Computed values

Within r²SCAN, NaCaBi (F-43m) is found to have a volume per atom of 35 A^3/atom.
Within HSE06, Ru2ZnAl3 (No. 65) is found to have a volume per atom of 14 A^3/atom.
Hf2PdAl3 (No. 166) was studied in PBEsol, where its volume per atom equals 17 A^3/atom.
Experiment gives Hg2GeO4 (Fddd) a volume of 14.35 Å³/atom (diffraction). Within PET-OMat-S (machine-learned potential), Hg2GeO4 (No. 70) is found to have a volume per atom of 16 A^3/atom.